We ran rev-vdW-DF2 on BaHgF4 (space group R-3m) (fixed BaCdF4 cell) and found that its calculated energy gap is 2.36 eV.

We ran revPBE on ScAl2N3 (space group P3m1) and found that its calculated energy gap is 3.01 eV.

When CsRbFCl (space group P4mm) (+0.5% axial strain in the [110] direction) is calculated with vdW-DF-cx, the calculated energy gap is 5.01 eV.

When CaCdGeP2 (space group P63mc) (-1% uniaxial strain along [11-20]) is calculated with HSE06, the calculated energy gap is 0.39 eV.

When an ultrathin sheet of ordered Sn0.5Ge0.5Se is calculated with PBE0@PBE, the calculated energy gap is 1.83 eV.

When SrCa2MgGe2 (space group Pmn21) is calculated with PBE0 (remark: doubtful: the step to a band edge, which was taken from another method's bands, may not hold here), the calculated energy gap is 0.98 eV.

When β-silver bismuth selenide (+2.4% (11-20) biaxial strain, out-of-plane dimension fixed) is calculated with PBE, the calculated energy gap is 0.20 eV. Measurements on unstrained AgBiSe2 (P-3m1) find a band gap of 0.6 eV (at an unstated temperature).

We ran HSE06@PBE on a sheet of PtO2 and found that its calculated energy gap is 3.18 eV.

When an ultrathin sheet of ordered Hf0.5Ti0.5SeTe (uniaxial strain of +1.2% in the sheet plane, transverse to the shortest primitive vector) is calculated with PBE, the calculated energy gap is 0.00 eV.

We ran PBEsol on LiAg7 (space group Fm-3m) and found that its calculated energy gap is 0.00 eV.

We ran rev-vdW-DF2 on ordered W0.5Mo0.5Te2 (space group P-3m1) (biaxial ε_∥ = +0.75%, (0001) plane) and found that its calculated energy gap is 0.69 eV.

When Ti3Si3N8 (space group R3) is calculated with RPBE, the calculated energy gap is 1.74 eV.

We ran PBE on ordered In0.5Sc0.25Al0.25N (space group P3m1) and found that its calculated energy gap is 0.91 eV.

We ran LDA on Ni6MoSi6 (space group P6/mmm) (biaxial ε_∥ = +2.4%, (0001) plane) and found that its calculated energy gap is 0.00 eV.

When titanium orthosilicate (space group P-6m2) is calculated with PBE, the calculated energy gap is 3.73 eV.

When tetragonal strontium dicarbide (+1% axial strain in the [001] direction) is calculated with HSE06@PBE, the calculated energy gap is 2.92 eV.

When Y2Mn2O7 (space group Fd-3m) (-2.25% axial strain in the [001] direction) is calculated with PBEsol, the calculated energy gap is 1.07 eV.

We ran PBE on AgCu2Ge (space group Pm) (-3% uniaxial strain along [010]) and found that its calculated energy gap is 0.00 eV.

When elpasolite cesium lithium yttrium chloride is calculated with PBEsol, the calculated energy gap is 4.85 eV. Experiment gives it a band gap of 7.5 eV (estimate from optical spectroscopy).

When GaAl2P3 (space group Cm) is calculated with PBE, the calculated energy gap is 1.65 eV.

When ordered W0.5Mo0.5O3 (space group P21) is calculated with HSE06, the calculated energy gap is 2.32 eV.

When Fe2Pt2Ni3 (space group I4/mmm) is calculated with PBE, the calculated energy gap is 0.00 eV.

When Ta12Pt2AgAl (space group P2/m) is calculated with LAK, the calculated energy gap is 0.00 eV.

We ran HSE06 on titania (space group P42/nmc) and found that its calculated energy gap is 3.97 eV. In experiments on TiO2 (phase not stated), the band gap is 3.05 eV (at T above 800 K).

When an ultrathin sheet of Cd2PCl is calculated with PBEsol, the calculated energy gap is 0.00 eV.

When ordered Ta0.5Nb0.5Co3 (space group P4/mmm) (+0.8% axial strain in the [001] direction) is calculated with PBE, the calculated energy gap is 0.00 eV.

When SbFeO3 (space group R3m) is calculated with HSE06, the calculated energy gap is 3.27 eV.

When ordered Hf0.375Zr0.625N (space group P-6m2) (+1.5% axial strain in the [0001] direction) is calculated with PW91, the calculated energy gap is 0.00 eV.

When Heusler TiCo2Mn is calculated with LDA, the calculated energy gap is 0.00 eV.

When ordered W0.5Mo0.5S0.5Se1.5 (space group Cm) (sheared by +3.6% between the [010] and [100] axes) is calculated with HSE06@PBE (remark: doubtful: the k-points may have missed a band edge, or a crossing of bands), the calculated energy gap is 1.22 eV.

When Ca3AsPO8 (space group R3m) is calculated with PBE, the calculated energy gap is 4.35 eV.

We ran HSE06@PBE on Ge3Si3N8 (space group Pm) and found that its calculated energy gap is 4.80 eV.